Task: estimate the r2SCAN result for CeNiSn (space group P63/mmc).
Answer: sizes of spin moments (with spin-orbit coupling, Ce) 0.87 μB

Q: What does r2SCAN give for MgCu4P2 (space group R-3m)?
A: The bulk modulus is 107 GPa.

Q: What does r2SCAN+U give for NiTeO4 (space group Imma)?
A: The elastic constant (C11) is 104 GPa, the elastic constant (C12) is 31.1 GPa, the elastic constant (C13) is 58.5 GPa, the elastic constant (C22) is 279 GPa, the elastic constant (C23) is 60.4 GPa and the elastic constant (C33) is 120 GPa.

Q: What does r2SCAN give for Hf2PdPt3 (space group Pmc21)?
A: The interband ε2 (3 eV) is 16 and the interband ε2 (5 eV) is 13.

Task: estimate the r2SCAN result for ScCo4Sn4Ge2 (space group I-42m).
Answer: quadrupole coupling size (Ge) 83.5 MHz and highest NQR line (Ge) 13.7 MHz

Q: What does r2SCAN+rVV10 give for UIBrF (space group R3m)?
A: The field gradient Vzz (I) is 6.79 ×10²¹ V/m², the field gradient's asymmetry (I) is 0.12, the quadrupole coupling size (I) is 113 MHz, the highest NQR line (I) is 33.8 MHz, the field gradient Vzz (Br) is 2.26 ×10²¹ V/m² and the field gradient's asymmetry (Br) is 0.23.

Task: estimate the r2SCAN+rVV10 result for C12H14N8S2 (space group C2/c).
Answer: electrons per atom (filled shells, C 2p) 2.8, band centre from the valence band top (filled shells, C 2p) -5.00 eV, electrons per atom (filled shells, H 1s) 0.7, band centre from the valence band top (filled shells, H 1s) -5.55 eV, electrons per atom (filled shells, N 2p) 3.1 and band centre from the valence band top (filled shells, N 2p) -4.53 eV

Task: estimate the r2SCAN result for the 121Sb Mössbauer spectrum of ZrSb2 (space group Pnnm).
Answer: mean isomer shift against InSb -0.29 mm/s

Task: estimate the r2SCAN shifted to the HSE06 gap result for Cs2RaNb2O7 (space group C2/m).
Answer: refractive index at long wavelengths 2.04, electronic permittivity 4.17, refractive index at 589 nm 2.10, birefringence at long wavelengths 0.113, birefringence at 589 nm 0.124 and Abbe number 28

Task: estimate the r2SCAN+U result for Cu2NiTeO6 (space group I212121).
Answer: electrons per atom (filled shells, Cu 3d) 9.2, band centre from the valence band top (filled shells, Cu 3d) -3.47 eV, electrons per atom (filled shells, Ni 3d) 8.2, band centre from the valence band top (filled shells, Ni 3d) -2.77 eV, electrons per atom (filled shells, Te 5s) 0.7 and band centre from the valence band top (filled shells, Te 5s) -10.28 eV

Q: What does r2SCAN give for CaMnSe2 (space group R-3m)?
A: The mean Bader basin volume (Ca) is 13.6 Å³, the mean Bader basin volume (Mn) is 13.0 Å³ and the mean Bader basin volume (Se) is 32.8 Å³.

Task: estimate the r2SCAN+rVV10 shifted to the HSE06 gap result for C16H12Br2N4O (space group Fdd2).
Answer: onset of direct absorption at 1 per μm 3.90 eV, theoretical onset above band gap 0.11 eV, onset of direct absorption at 10 per μm 3.90 eV, direct absorption at 589 nm 0.00 per μm and efficiency of an ideal solar cell 0.5 μm thick by direct absorption 0.1 %

Q: What does r2SCAN give for Ca2NiC4 (space group Ibam)?
A: The formation energy is -0.14 eV/atom.

Task: estimate the r2SCAN result for Ca6Ge2N (space group Fm-3m).
Answer: bulk over shear modulus 1.12, longitudinal sound speed 5.54 km/s, transverse sound speed 3.54 km/s, mean sound speed 3.89 km/s, Debye temperature 397 K and minimum lattice thermal conductivity 0.83 W/(m K)

Q: What does r2SCAN+rVV10 give for RbSrSbS4 (space group P21/m)?
A: The theoretical least direct gap is 2.40 eV and the theoretical band gap with spin-orbit coupling is 2.40 eV.

Task: estimate the r2SCAN+rVV10 result for Cd4SiSe6 (space group Cc).
Answer: volume 26.0 Å³/atom
As measured, it has a volume of 25.83 Å³/atom (diffraction).

Task: estimate the r2SCAN result for Ca2Al3Sn (space group R-3m).
Answer: states at the Fermi level 0.39 per eV per atom

Task: estimate the r2SCAN result for Zr4C2ON (space group P2/m).
Answer: formation energy -1.75 eV/atom

Q: What does r2SCAN give for Y3CuSn3 (space group C2/m)?
A: The states at the Fermi level per eV per atom of its element (Y 4d) is 0.70, the states at the Fermi level per eV per atom of its element (Cu 3d) is 0.083, the states at the Fermi level per eV per atom of its element (Sn 5s) is 0.014 and the states at the Fermi level per eV per atom of its element (Sn 5p) is 0.21.

Task: estimate the r2SCAN result for CoGaAsO (space group P4/nmm).
Answer: nearest neighbours (Ga–O) 2.00 Å and nearest neighbours (Co–As) 2.28 Å

Task: estimate the r2SCAN result for Mg2CoRuAs2 (space group Ibam).
Answer: largest spin moment within a sphere 0.83 μB

Task: estimate the r2SCAN result for SrZn4Si2 (space group Cmmm).
Answer: mean Bader basin volume (Sr) 17.8 Å³, mean Bader basin volume (Zn) 15.7 Å³ and mean Bader basin volume (Si) 21.6 Å³

Q: What does r2SCAN give for Heusler Au2TiIn?
A: The reflectance (450 nm) is 57 %, the reflectance (550 nm) is 53 %, the reflectance (633 nm) is 50 % and the reflectance (650 nm) is 49 %.

Q: What does r2SCAN give for Ba5Ir2O9 (space group P321)?
A: The mean Bader charge (Ba) is 1.55 e, the mean Bader charge (Ir) is 1.57 e and the mean Bader charge (O) is -1.21 e.

Q: What does r2SCAN give for Ba2LaIrO6 (space group P42/m)?
A: The bulk modulus is 132 GPa.

Q: What does r2SCAN give for Sc5CuAg4 (space group P4/mmm) (remark: metallic, and in good metals electrons carry most of the heat)?
A: The bulk over shear modulus is 2.49, the longitudinal sound speed is 4.73 km/s, the transverse sound speed is 2.42 km/s, the mean sound speed is 2.71 km/s, the Debye temperature is 301 K and the minimum lattice thermal conductivity is 0.74 W/(m K).

Q: What does r2SCAN+rVV10 give for K3PbPu3Se8 (space group R-3m)?
A: The states at Fermi level with spin-orbit coupling is 0.86 per eV per atom.

Task: estimate the r2SCAN result for Zr2VN2 (space group C2/m).
Answer: plasma frequency 3.44 eV, rms Fermi velocity 3.89 ×10⁵ m/s, resistivity times mean free path 17.4 ×10⁻¹⁶ Ω m², lowest plasma frequency 2.21 eV, highest plasma frequency 4.24 eV and resistivity times mean free path along best axis 12.4 ×10⁻¹⁶ Ω m²

Q: What does r2SCAN+U give for Fe(SO4)2 (space group R3)?
A: The mean Bader basin volume (Fe) is 7.5 Å³, the mean Bader basin volume (S) is 3.5 Å³ and the mean Bader basin volume (O) is 16.0 Å³.

Task: estimate the r2SCAN result for VRh5Zn4 (space group P4/mmm).
Answer: shear modulus 70.4 GPa, Young's modulus 189 GPa, Poisson ratio 0.35, density 10.3 g/cm³, hydrostatic bulk modulus 204 GPa and universal anisotropy index 1.7

Q: What does r2SCAN give for Y6RhP2Se3 (space group C2/m)?
A: The colour CIELAB (L*) is 63, the colour CIELAB (a*) is -5, the colour CIELAB (b*) is 1 and the colour CIELAB (C*) is 6.

Task: estimate the HSE06 result for YAg5Se4 (space group Immm).
Answer: theoretical band gap 0.55 eV